{"compound": "elpasolite Cs2AgBiBr6", "system": "+3% equibiaxial strain in (111)", "method": "GGA-PBEsol", "remark": "without LO-TO splitting", "highest optical phonon frequency at Γ [cm^-1]": 167, "lab value": "unstrained Cs2AgBiBr6 (Fm-3m): highest zone-centre phonon = 177.3 cm⁻¹ (single crystal, multi-wavelength Raman spectroscopy)"}